formula	space group	method	atomic volume [Å^3/atom]	measured
rhombohedral SnCdTeO6	R3, No. 146	HSE	14.0	-
tetragonal KInO4H4	I-4, No. 82	r²SCAN	14.8	-
hexagonal PbPdHo	P-62m, No. 189	r²SCAN	22.4	-
tetragonal Au4Lu	I4/m, No. 87	r²SCAN	18.5	-
tetragonal VLi3O4	I-42m, No. 121	r²SCAN	10.5	VLi3O4 (Pmn21): volume 10.65 Å³/atom (diffraction)
orthorhombic NiLuGe2	Cmcm, No. 63	r²SCAN	16.9	NiLuGe2 (Immm): volume 16.95 Å³/atom (293 K, diffraction)
orthorhombic CaSiP2	P212121, No. 19	r²SCAN	21.5	-
KCO3	C2/c	GGA-PBEsol	15.6	KCO3 (P21/c): volume 15.33 Å³/atom (diffraction)
rhombohedral MgCsH3	R-3m, No. 166	r2SCAN+rVV10	16.3	-
gamma-NH4Br	P4/nmm	r2SCAN+rVV10	10.7	volume 11.70 Å³/atom (diffraction)
Cs2SrTa2O7	C2/c	r²SCAN	20.9	-
3R-MoTe2	R3m, No. 160	vdW-DF3-opt2	25.3	MoTe2 (P63/mmc): volume 24.96 Å³/atom (diffraction)